## U2Rh2Sn (space group P4/mbm, tetragonal)
DFT (r2SCAN) results
maximum spin moment within an atomic sphere: 1.93 Bohr magnetons
stabilization energy of the best altermagnetic state over the best competing magnetic state: -7.4 meV per magnetic atom
expt.: ordered moment 0.5 μB (single crystal, for U, single-crystal neutron diffraction)